Calculated properties

Task: estimate the LDA result for Ti3Ru [Immm].
Answer: net moment 0.00 μB per atom

Task: estimate the r²SCAN result for a (332)-oriented surface of Ta2B [I4/mcm].
Answer: surface energy 3.41 J/m²

Q: What does r2SCAN+rVV10 give for Li3CeBi2 [P-3m1]?
A: The elongation of the equilibrium shape is 1, the flatness of the equilibrium shape is 1.19, the share of the equilibrium shape on its main form of face is 72 %, the mean surface energy of the equilibrium shape is 0.63 J/m², the formation energy of a 5 nm particle is -0.699 eV per atom and the sphericity of the equilibrium shape is 0.86.

Task: estimate the r2SCAN+rVV10 result for orthorhombic YAlO3.
Answer: shear modulus 127 GPa and Young's modulus 319 GPa

When Sn (β (white), I41/amd) is measured, the work function is 4.42 eV (photoelectric).
Task: estimate the r2SCAN+rVV10 result for a (111)-oriented surface of gray tin (Sn).
Answer: work function 4.59 eV

Task: estimate the r2SCAN+rVV10 result for IrSn3S [C2/c].
Answer: net moment 0.00 μB per atom

Task: estimate the RPBE result for a (210)-oriented surface of B2 CoAl (slab: large).
Answer: adsorption energy of N by RPBE -1.15 eV, adsorption energy of O by RPBE -1.02 eV and adsorption energy of N less that of O by RPBE -0.127 eV

Measurements on Pt3Ga (P4/mbm) find a volume of 14.76 Å³/atom (diffraction).
Q: What does r²SCAN give for Pt3Ga [P4/mbm]?
A: The volume is 15.0 Å³ per atom.

Q: What does r2SCAN+U give for NdMnO4 [I41/amd]?
A: The shear modulus is 40 GPa and the Young's modulus is 110 GPa.

Q: What does the study of a defect in HSE06 (with r2SCAN's lattice and size correction) give for the point defect Se_Si in pure-silica zeolite A (SiO2)?
A: The defect's donor level by HSE06, below the conduction-band bottom is 6.36 eV, the defect's acceptor level by HSE06, above the valence-band top is 6.07 eV and the defect's deepest level by HSE06, from the nearer band edge is 1.28 eV.

Q: What does r²SCAN give for ZrNi4Sn [F-43m]?
A: The largest atomic moment is 0.21 μB, the magnetisation is 0.09 T, the size of the spin polarisation at Fermi level is 24 % and the lead of parallel spins over the best other order is 5 meV per magnetic atom.

Task: estimate the r²SCAN result for a (100)-oriented surface of Mo3Ir [Pm-3n].
Answer: work function 4.50 eV